{"formula": "F6 Fe1 Pd1 Rb1", "sg": "F-43m, cubic", "xc": "r2SCAN+U", "density [g/cm³]": 4.32, "energy above competing phases [meV/atom]": 16}
{"formula": "YbF3", "sg": "Pnma", "xc": "r²SCAN", "volume [Å³/atom]": 11.8, "experiment": "volume = 11.68 Å³/atom (diffraction)"}
{"formula": "In1 Mg2", "sg": "P-62m, hexagonal", "xc": "r²SCAN", "formation energy [eV/atom]": -0.13}
{"formula": "RbPd2Tl", "sg": "Cmmm", "xc": "r²SCAN", "density [g/cm³]": 6.83, "energy above competing phases [meV/atom]": 27, "cohesive energy [eV/atom]": 2.93, "states at Fermi level [per eV per atom]": 0.38}